Simulation summary

r2SCAN gives Ru4NiSi5 (C2/m) a minimum interatomic distance of 2.452 Å.
HSE06 predicts that monazite-type calcium selenate has an a of 6.748 Å, a cell parameter along the b axis of 7.139 Å, a lattice parameter c of 8.340 Å and a conventional unit cell angle β of 127.2 degrees. As measured, it has b = 7.05 Å (powder diffraction, on the paper's own axes).
r2SCAN predicts that the point defect Au_Ge (6-fold site) in Al6Ge5 (R-3c) (substituted fraction x = 1/20) (remark: doubtful) has a ΔE_sub of -0.16 eV.
HSE06 gives MgZr3N (Cmcm) a DOS within ~0.4 eV of E_F of 0.459 states/eV per atom.